[PBEsol+DMFT] LuRu₂P₂ (I4/mmm, tetragonal): maximum dynamically screened moment of a d shell in the paramagnetic state = 0.059 μ_B, instantaneous d-shell moment (maximum over sites) = 1.431 μ_B, m*/m_band = 1.069
[HSE06 hybrid DFT] KNa2POS3 (Cm) (remark: without LO-TO splitting): highest Γ-point phonon frequency = 1046 cm-1
[MACE-MPA-0 (machine-learned potential)] As₂SiO₅ (Cmc2₁, orthorhombic) (remark: doubtful: it relaxed to a cell whose proportions differ from the given one's by over 8%): lowest q = 0 optical phonon frequency ν_opt (minus sign if imaginary) = 42.51 cm-1
[r2SCAN meta-GGA] HfTiAu₂ (P4mm, tetragonal): DOS near EF (about ±0.2 eV) = 0.490 states/eV per atom, average Fermi velocity = 4.601 10⁵ m/s
[DFT (PBEsol)] TaW2MoN4 (Amm2): Debye temperature from elastic wave velocities = 566.9 K
[DD-r²SCANH] Ca₄Po₃S (Pm3̄m, cubic): calculated minimum direct energy gap = 2.843 eV
[HSE12] As₂S₃ (Pnma, orthorhombic), using the Sb₂S₃ cell parameters: calculated energy band gap = 1.65 eV [experimental value: unstrained As2S3 (amorphous): optical gap = 2.32 eV (300 K, liquid quenched)]
[HSE06 hybrid DFT] Pt₂CdB (P3̄m1, trigonal): average volume per atom = 14.6 Å³ per atom
[DFT (PBEsol)] AuBiO₂ (C2/m, monoclinic): K0 = 67 GPa
[HSE06 hybrid DFT] NiAl₃ (Pmmm, orthorhombic): calculated energy band gap = 0.00 eV [experimental value: NiAl3 (Pnma): band gap = 0 eV (metallic, no gap)]
[HSE06 hybrid DFT] AgAlSe₂ (R3̄m, rhombohedral): calculated minimum direct energy gap = 2.142 eV [experimental value: AgAlSe2 (I-42d): band gap = 2.55 eV]
[HSE06 hybrid DFT] Hg₃S₂Se (Imm2, orthorhombic), using the Cd₃S₂Se cell parameters: calculated energy band gap = 0.17 eV
[HSE06+D3] BiSCl (P3m1, trigonal), using the BiSBr cell parameters: lowest q = 0 optical phonon frequency ν_opt (minus sign if imaginary) = 87.60 cm-1
[r2SCAN meta-GGA] Ga₆AsP₂Sb₃ (C2/m, monoclinic), using the In₆AsP₂Sb₃ cell parameters: lowest q = 0 optical phonon frequency ν_opt (minus sign if imaginary) = -69.35 cm-1
[r2SCAN meta-GGA] MgNiO₂ (I4₁/amd, tetragonal) (remark: not the ground state): net spin moment = 0.50 μB per atom
[SevenNet-l3i5 (machine-learned potential)] InGa₂N₂As (P3m1, trigonal), biaxially strained by +3.6% in the (101̄0) plane (remark: without LO-TO splitting): highest Γ-point phonon frequency = 477 cm-1
[DFT (PBEsol)] NaK₂Br₃ (I4/mmm, tetragonal), using the NaK₂Cl₃ cell parameters: lowest q = 0 optical phonon frequency ν_opt (minus sign if imaginary) = 28.96 cm-1, average high-frequency dielectric constant = 2.912, n_avg (long-wavelength limit, mean over directions) = 1.706, birefringence n∥ − n⊥ relative to the optic axis = -0.003
[MS0] Fe₃Pt₃Sb₂As (P6̄, hexagonal): DOS near EF (about ±0.2 eV) = 0.466 states/eV per atom, spin polarization ratio near the Fermi energy = -3.01 %, max. atomic spin moment ms = 2.751 μ_B
[LC-ωPBE] LiPbIrH₆ (F4̄3m, cubic) (remark: doubtful: the cell is unstable against strain in DFT): elastic modulus C11 = 83.61 GPa, elastic modulus C12 = 31.95 GPa, elastic modulus C44 = -18.30 GPa
[r2SCAN meta-GGA] Al₂BNP₂ (Cm, monoclinic), using the Ga₂BNP₂ cell parameters (remark: without LO-TO splitting): highest Γ-point phonon frequency = 824 cm-1
[GAM] Cs₂AgTlCl₄F₂ (I4/mmm, tetragonal) (remark: doubtful): harmonic mean of the directional hole effective masses = 0.811 m₀
[HSE06 hybrid DFT] Ag3TaS3Se (R3m): effective mass of electrons = 0.53 m₀
[DFT-LDA] delta-Al₃Ni₂, uniaxial [112̄0] strain of -1%: DOS near EF (about ±0.2 eV) = 0.258 states/eV per atom, E_strained − E_unstrained = 0.949 meV atom⁻¹, σ (uniaxial, tension positive) = -2.335 GPa
[r2SCAN meta-GGA] Al₅C₃N (P6₃mc, hexagonal), biaxially strained by +3% in the (101̄0) plane: lowest q = 0 optical phonon frequency ν_opt (minus sign if imaginary) = 80.62 cm-1, average high-frequency dielectric constant = 6.658, n_avg (long-wavelength limit, mean over directions) = 2.580
[rev-vdW-DF2] In₄Al₂NP₅ (Pm, monoclinic): average volume per atom = 22.5 Å³ per atom
[vdW-DF2] Ca₂SF₂ (P3̄m1, trigonal), +3% shear deformation between [0001] and [11̄00]: lowest q = 0 optical phonon frequency ν_opt (minus sign if imaginary) = 143.6 cm-1
[DFT (PBEsol)] ZnCd2HgS3Se (Pm): harmonic mean of the directional hole effective masses = 0.171 m₀, Voigt–Reuss–Hill shear modulus = 18.94 GPa, Hill Young's modulus EH = 51.46 GPa, highest zone-center phonon frequency of the computed cell = 295.8 cm-1, mixing enthalpy with respect to Pm Cd₃HgS₃Se and Pm Zn₃HgS₃Se = 9.485 meV atom⁻¹, polycrystalline Poisson's ratio ν (Hill average) = 0.359
[PET-OMat-S (machine-learned potential)] AuCu₂AsTe₄ (I4̄2m, tetragonal): lowest q = 0 optical phonon frequency ν_opt (minus sign if imaginary) = 37.40 cm-1
[HSE06 hybrid DFT] BaSbAsO₆ (P312, trigonal), P = 8 GPa: calculated minimum direct energy gap = 5.599 eV
[DFT (PBEsol)] In2AsSb (R3m): lowest q = 0 optical phonon frequency ν_opt (minus sign if imaginary) = 27.96 cm-1
[HSE06 hybrid DFT] GeSi₂ (P3̄m1, trigonal), biaxially strained by +3% in the (0001) plane: calculated energy band gap = 0.96 eV
[DFT-LDA] Hf₂CrN (Immm, orthorhombic), using the Hf₂TiN cell parameters: net spin moment = 0.33 μB per atom